DFT results

MnCo8Pt2Pd (Amm2, #38)
functional: PBEsol
theoretical electronic band gap: 0.00 eV

Pt3PdSe8 (R-3m, #166), [11-20]–[0001] shear strain: +3.6%
functional: r2SCAN-L
theoretical electronic band gap: 0.00 eV

SrCuSeF (P4/nmm, #129), biaxially strained by -1.5% in the (001) plane
functional: MS2
theoretical electronic band gap: 1.59 eV
lab value: SrCuSeF (P4/nmm): optical gap 2.8 eV (at an unstated temperature, by optical transmission, on a film)

Si2GeC3 (Cm, #8), Cm chemical order, 33% hetero-pairs
functional: HSE06
theoretical electronic band gap: 2.54 eV

AgSnGaF6 (P3, #143), in the InSnGaF6 lattice
functional: HSE06
theoretical electronic band gap: 4.57 eV

Sr2Co2GeSi (P4mm, #99)
functional: r2SCAN
theoretical electronic band gap: 0.00 eV

Sr4PBiS (I4mm, #107)
functional: SCAN+rVV10
theoretical electronic band gap: 0.83 eV

alpha-N (Pa-3, #205), external pressure of 4 GPa
functional: HSE06+D3
theoretical electronic band gap: 8.83 eV
lab value: N2 (Pa-3): optical gap 8.5 eV (film, 6 K, VUV absorption)

Zn6SnSiNF (F-43m)
functional: HSE06
theoretical electronic band gap: 0.00 eV

BaMg2LaNi (P4/mmm)
functional: HSE06
theoretical electronic band gap: 0.00 eV

C18H10Cl2O2S2 (P-1, #2)
functional: HSE06+D3(BJ)
theoretical electronic band gap: 2.01 eV
lab value: optical gap 2.08 eV (295 K, optical spectroscopy)

Hf4Fe3Co (Pmmm, #47)
functional: optPBE-vdW
theoretical electronic band gap: 0.00 eV

SrZnO2 (R-3m, #166), biaxially strained by -2% in the (10-10) plane
functional: vdW-DF2
theoretical electronic band gap: 2.07 eV
lab value: SrZnO2 (Pnma): band gap 3.95 eV (nanostructure, optical absorption edge)

K4WO5 (I4, #79), biaxially strained by +2% in the (110) plane
functional: HSE06
theoretical electronic band gap: 4.64 eV

Pb2Hg3SnS6 (P3m1, #156), in the Pb2Cd3SnS6 lattice
functional: optB88-vdW
theoretical electronic band gap: 0.00 eV

Nb3Ir2 (P4/mmm, #123)
functional: r2SCAN
theoretical electronic band gap: 0.00 eV
lab value: Nb0.6Ir0.4 (alloy): band gap 0 eV (a metal, no gap)